DFT results

HLE17 predicts that RbRuSe₂ (C2/c, No. 15) (pressurized to 1.5 GPa) has a density of states within about 0.2 eV of the Fermi level of 0.881 states/eV per atom.
DFT-LDA gives Cu₂SiSe₄ (I4̄2m, No. 121) ((110) biaxial strain, ε = +2.4%) a density of states within about 0.2 eV of the Fermi level of 0.807 states/eV per atom.
DFT (r2SCAN) gives Co₂FeSi (Fm3̄m, No. 225) (strained +5.4% in shear between [001] and [110]) a density of states within about 0.2 eV of the Fermi level of 0.151 states/eV per atom, a mean Fermi velocity of 10.09 10⁵ m/s, a spin polarisation near the Fermi level of 78.23 % and a largest spin moment on one atom of 3.174 μB. In the lab, unstrained Co2FeSi (L2_1 full Heusler, Fm-3m) shows an ordered moment of 2.6 μB (for Fe, 300 K, XMCD at L2).
MS-PBEl gives In₂AgSb (Amm2, No. 38) a density of states within about 0.2 eV of the Fermi level of 0.364 states/eV per atom and a mean Fermi velocity of 7.207 10⁵ m/s.
GAM gives Ag2Si3 (P63/mmc) a density of states within about 0.2 eV of the Fermi level of 0.366 states/eV per atom.
DFT (PBEsol) predicts that In2Ga3As2Bi3 (Imm2) (-1.5% biaxial strain in the (001) plane) has a density of states within about 0.2 eV of the Fermi level of 0.123 states/eV per atom, an energy relative to the unstrained cell of 2.965 meV/atom and a mean in-plane stress, positive in tension of -0.987 GPa.
DFT-LDA gives Mn3Zn (R-3m) a density of states within about 0.2 eV of the Fermi level of 1.191 states/eV per atom, a mean Fermi velocity of 2.576 10⁵ m/s and a largest spin moment on one atom of 0.000 μB.
optB88-vdW predicts that Sn₂C₃ (Imm2, No. 44) has a density of states within about 0.2 eV of the Fermi level of 0.223 states/eV per atom.
hybrid DFT (HSE06) predicts that CaZrPI (R3m, No. 160) (in the SrZrPI lattice) (remark: doubtful: the average over energy may be far from the value at the Fermi level itself, and can even change the other way) has a density of states within about 0.2 eV of the Fermi level of 0.212 states/eV per atom.
PBEsol+SOC gives TiFeNiZn (F4̄3m, No. 216) a density of states within about 0.2 eV of the Fermi level of 0.303 states/eV per atom.
DFT (PBEsol) gives Fe₇Sn (I4/mmm, No. 139) (in the Fe₇Ge lattice) (remark: doubtful) a density of states within about 0.2 eV of the Fermi level of 1.119 states/eV per atom, a spin polarisation near the Fermi level of -15.52 % and a largest spin moment on one atom of 1.895 μB.
vdW-DF-cx predicts that La2Pd2Ag (Cmmm) (-3% biaxial strain in the (001) plane) has a density of states within about 0.2 eV of the Fermi level of 0.693 states/eV per atom.
DFT (r2SCAN) gives Cd₄Bi₂O (I4/mmm, No. 139) a density of states within about 0.2 eV of the Fermi level of 0.262 states/eV per atom.
DFT (r2SCAN) gives Sn₃Zn₂Te₅ (R3̄m, No. 166) (pressurized to 4 GPa) a density of states within about 0.2 eV of the Fermi level of 0.168 states/eV per atom.
OFR2 gives MnPd₂PtNi₄ (P4/mmm, No. 123) a density of states within about 0.2 eV of the Fermi level of 1.231 states/eV per atom, a spin polarisation near the Fermi level of -54.12 % and a largest spin moment on one atom of 3.693 μB.
HSE12 predicts that Fe₂Pt (P3̄m1, No. 164) has a density of states within about 0.2 eV of the Fermi level of 0.301 states/eV per atom, a spin polarisation near the Fermi level of -32.32 % and a largest spin moment on one atom of 3.586 μB.